Calculated properties

- AgIn3P2Te2 in P-4m2: SevenNet-l3i5 (machine-learned potential) C44 20.53 GPa, ν (Hill average) 0.311, polycrystalline longitudinal sound velocity 3.603 km s⁻¹, transverse acoustic velocity vT in polycrystalline form 1.886 km s⁻¹, Debye temperature from elastic constants 201.0 K
- NbMnFeGa in P-43m: DFT-HSE06 magnetization M 1.28 μB per atom
- SrLiSb in P63/mmc: MACE-MPA-0 (machine-learned potential) lowest optical phonon frequency at Γ (imaginary shown as negative) 58.07 1/cm
- Sc5HfCu4 in P4/mmm: MGGAC N(E) within ~0.2 eV of EF 0.750 states/eV per atom
- GdPd2P2 in I4/mmm: DFT-PBEsol formation enthalpy -1.04 eV per atom
- molybdic oxide-II, +3% uniaxial strain along [100]: rev-vdW-DF2 strain energy 4.044 meV atom⁻¹, uniaxial normal stress (compression negative) 3.271 GPa
- ZrNiAuSi2 in I-4m2: DFT-HSE06 calculated band gap 0.00 eV
- Ag3TlGa2S6 in I-4: HSEsol calculated smallest direct gap 1.422 eV, hole effective mass (harmonic mean over directions) 0.439 m_0
- LaSc2ZnN in P4/mmm: DFT-PBEsol bulk elastic modulus 90 GPa
- germanium disulphide (GeS2) in P42/nmc, at 2 GPa: PET-MAD-S 1.6+D3(BJ) (machine-learned potential) mean atomic volume 21.0 A^3/atom; vs experiment: GeS2 (I-42d) at ambient pressure: volume 22.88 Å³/atom (diffraction)
- BaMgZnGa2 in F222: DFT-PBEsol N(E) within ~0.4 eV of EF 0.459 states/eV per atom
- C52H46O4 in P-1, at 3 GPa: rev-vdW-DF2 calculated band gap 1.69 eV
- magnesium tetraboride (MgB4) in Pnma, +1.2% biaxial strain in the (100) plane: DFT-HSE06 average electron effective mass 0.44 m_0
- Li2PbNb2O7 in I4/mmm: DFT-HSE06 calculated band gap 2.75 eV
- GeSeTe, sheet, -0.5% biaxial strain in its plane: HSE12s N(E) within ~0.2 eV of EF 0.336 states/eV per atom, strain energy 0.948 meV atom⁻¹, mean in-plane stress (σxx + σyy)/2 (negative in compression) -0.394 N/m
- distrontium copper trioxide (Sr2CuO3) in Immm: r²SCAN+D3(BJ) N(E) within ~0.2 eV of EF 0.116 states/eV per atom
- In4AlN4As in R3m: DFT-PBEsol mean atomic volume 16.4 A^3/atom
- C2N2Te2Se in Pnma, at 1 GPa: rVV10 calculated band gap 0.90 eV
- Zr2CoNi in Amm2, -2% uniaxial strain along [001]: DFT-r2SCAN N(E) within ~0.2 eV of EF 0.826 states/eV per atom, Fermi velocity averaged over the Fermi surface 3.096 10⁵ m/s, strain energy 1.487 meV atom⁻¹, uniaxial normal stress (compression negative) -1.379 GPa
- C4H3BrN2 in P21/c: PET-MAD-S 1.6+D3(BJ) (machine-learned potential) formation enthalpy 0.03 eV per atom
- HfTa3Nb2Ru6 in P4mm: DFT-HSE06 N(E) within ~0.4 eV of EF 0.549 states/eV per atom
- ZnAsP in P3m1: DFT-r2SCAN mean atomic volume 17.4 A^3/atom
- IrSb in F-43m: DFT-HSE06 calculated band gap 0.00 eV
- FeCo4Cu8 in C2/m, at 8 GPa: DFT-r2SCAN magnetization M 0.78 μB per atom